{"formula": "kesterite-type Cu2ZnSiS4", "xc": "r²SCAN", "average volume per atom [A^3/atom]": 17.9, "lab value": "Cu2ZnSiS4 (Pmn21): volume 18.26 Å³/atom (296 K, diffraction)"}
{"formula": "BaRhGe3", "sg": "I4mm", "xc": "r²SCAN", "average volume per atom [A^3/atom]": 21.2}
{"formula": "In2Ga4O9", "sg": "#12", "xc": "r²SCAN", "average volume per atom [A^3/atom]": 11.7}
{"formula": "PbZr2TiO8", "sg": "#3", "xc": "r²SCAN", "average volume per atom [A^3/atom]": 12.2}
{"formula": "Ag8InGa7Te8S8", "sg": "#1", "xc": "HSEsol", "average volume per atom [A^3/atom]": 25.3}
{"formula": "Bi7AlGe6O24", "sg": "R3", "xc": "r²SCANh", "average volume per atom [A^3/atom]": 15.2}
{"formula": "Ba3SiO", "sg": "#62", "xc": "r²SCAN", "average volume per atom [A^3/atom]": 30.9}
{"formula": "Y8C3O", "sg": "R-3m", "xc": "rev-vdW-DF2", "average volume per atom [A^3/atom]": 21.7}
{"formula": "rhombohedral BiFeO3", "sg": "R3c", "xc": "r²SCAN", "average volume per atom [A^3/atom]": 12.4, "lab value": "volume 12.47 Å³/atom (295 K, diffraction)"}
{"formula": "CsHgTl3", "sg": "I4mm", "xc": "r²SCAN", "average volume per atom [A^3/atom]": 36.1}
{"formula": "Y6GaSe4S", "sg": "#12", "xc": "r²SCAN+rVV10", "average volume per atom [A^3/atom]": 23.6}
{"formula": "AgCuHgSnTe4", "sg": "#82", "xc": "r²SCANh", "average volume per atom [A^3/atom]": 31.9}
{"formula": "Cu2CrS4", "sg": "#111", "xc": "r²SCAN+rVV10", "average volume per atom [A^3/atom]": 19.9}
{"formula": "YCuSi2", "sg": "Cmcm", "xc": "r²SCAN", "average volume per atom [A^3/atom]": 16.8}
{"formula": "Y3Fe5O12", "sg": "#230", "xc": "r²SCAN", "average volume per atom [A^3/atom]": 11.8, "lab value": "volume 11.79 Å³/atom (diffraction)"}
{"formula": "rhombohedral K2Sn2O3", "sg": "#166", "xc": "r²SCAN+rVV10", "average volume per atom [A^3/atom]": 20.7, "lab value": "volume 21.28 Å³/atom (diffraction)"}